At the PW91 level, InScN2 in P3m1, #156 shows an electron band mass of 0.22 mₑ.

At the PW91 level, SiSn in P-3m1, #164 shows a volume of 28.1 Å³ per atom.

According to HSE06, V6O7F5 in Amm2, #38 (Amm2 ordered phase, 43% dissimilar pairs) has a largest atomic spin magnetic moment of 1.644 μ_B.

At the LDA level, HfZr3O8 in C222, #21 shows a volume of 13.8 Å³ per atom.

At the PBE level, a 2D sheet of Y2Ge2S5 shows a conduction band minimum below the vacuum level of 5.62 eV.

Experiment gives CuSeO4 (Pnma) an ordered moment of 0.9 μB (for Cu, give or take 0.1, at 7.2 K, by neutron diffraction, on a powder). According to HSE06, CuSeO4 in Cmcm, #63 has a largest atomic spin magnetic moment of 0.802 μ_B.

At the GFN1-xTB (tight binding) level, TaSi7C8 in R3m, #160 shows a DOS within ~0.4 eV of EF of 0.190 states/eV per atom.

At the RPBE level, CoIr2Si6 in P-3m1, #164 (using the CoNi2Si6 cell parameters) shows a DOS within ~0.2 eV of EF of 0.280 states/eV per atom.

When SrTiO3 (Pm-3m) is measured, the Poisson's ratio is 0.226 (perovskite, 298 K, Hill average of single-crystal elastic constants, ultrasonic pulse), the longitudinal speed of sound is 8.03 km/s (perovskite structure, polycrystal), the transverse speed of sound is 4.78 km/s (perovskite structure, polycrystal) and the Debye temperature is 433 K (oxygen-deficient, n-type). According to PBE, tausonite (SrTiO3) has a Poisson's ratio from the Hill-averaged bulk and shear moduli of 0.235, a polycrystalline longitudinal elastic wave velocity vl of 7.944 km s⁻¹, a S-wave velocity of the polycrystalline material of 4.673 km s⁻¹ and a Debye temperature derived from elastic moduli of 669.1 K.

According to PBE+D3(BJ), CuAlBr4 in Cmmm, #65 (remark: without LO-TO splitting) has a highest phonon wavenumber at q = 0 (without LO–TO splitting) of 331 cm^-1.

According to optB86b-vdW, TaNbC in P-3m1, #164 has a volume of 13.9 Å³ per atom.

According to PET-OMAD-S (machine-learned potential), Sc2In2AlN5 in R3m, #160 (-0.75% uniaxial strain parallel to [0001]) has a volume of 11.1 Å³ per atom.